DFT results

TiBiO3 (R-3) | HSE06 hybrid DFT | calculated bandgap energy 1.61 eV
PbSnBr4 (P4/nmm) | DFT (PBE) | calculated bandgap energy 1.12 eV
BeHgZn2Te4 (C2) | PBE+D3(BJ) | calculated bandgap energy 1.09 eV
GaInO3 (R3c), on the lattice of ScInO3 | LAK | calculated bandgap energy 1.92 eV; vs observed: unstrained GaInO3 (β-Ga2O3 type, C2/m): band gap = 3.3 eV (approximate)
δ-WC, -1% biaxial strain in the (0001) plane | r2SCAN meta-GGA | calculated bandgap energy 0.00 eV; vs observed: unstrained WC (P-6m2): band gap = 0 eV (a metal, no gap)
CoNiSi2 (Pmc21), at 12 GPa | DFT-LDA | calculated bandgap energy 0.00 eV
WSSe, nanosheet | HSE06 hybrid DFT | calculated bandgap energy 2.44 eV
HfGeO4 (P-4m2) | revPBE | calculated bandgap energy 1.01 eV
ordered Mg0.5Hg0.5I2 (P-4m2), +1.5% biaxial strain in the (001) plane, other dimensions held | DFT-LDA | calculated bandgap energy 1.54 eV
CaHfO2F2 (R3m), -2.4% uniaxial strain along [11-20], other dimensions held | DFT-LDA | calculated bandgap energy 5.49 eV
Ca2TiSnO6 (P4/mmm) | B3LYP | calculated bandgap energy 3.72 eV
Cu3Ni2 (P4/mmm) | vdW-DF-cx | calculated bandgap energy 0.00 eV
PbSi4C5 (R3m), -3.6% biaxial strain in the (0001) plane, other dimensions held | HSE06 hybrid DFT | calculated bandgap energy 0.83 eV
Al2AsSb (P-4m2), P222 order | WC | calculated bandgap energy 0.64 eV
cubic perovskite KCdF3 | HSE06@PBE | calculated bandgap energy 5.01 eV
Cu3TaAs2I2 (Cmm2), +1.5% biaxial strain in the (010) plane | PW91 | calculated bandgap energy 0.40 eV
ordered In0.5Ga0.5Te, nanosheet | r2SCAN+D3(BJ) | calculated bandgap energy 1.76 eV
ordered Hf0.5Zr0.5O2 (I41/a), +1% uniaxial strain along [001] | optB88-vdW | calculated bandgap energy 4.25 eV
ScCu2 (I4/mmm), +0.8% biaxial strain in the (001) plane | PBE+rVV10L | calculated bandgap energy 0.00 eV
cubic perovskite SrHfO3 | DFT-LDA | calculated bandgap energy 3.62 eV; vs observed: band gap = 6.1 eV (cubic perovskite)
ScInAl2N4 (P3m1) | HSE03 | calculated bandgap energy 2.49 eV
ordered W0.5Mo0.5S2 (P-6m2), at 0.5 GPa | GW (G₀W₀@LDA) | calculated bandgap energy 1.17 eV; vs observed: W0.5Mo0.5S2 (alloy, P63/mmc) at ambient pressure: band gap = 1.4 eV (photoluminescence at ambient conditions)
In6AlP4As3 (R3m), +1% uniaxial strain along [0001] | r2SCAN meta-GGA | calculated bandgap energy 0.62 eV
ordered Sc0.5Al0.5N (C2/m) | PBEsol0 | calculated bandgap energy 3.40 eV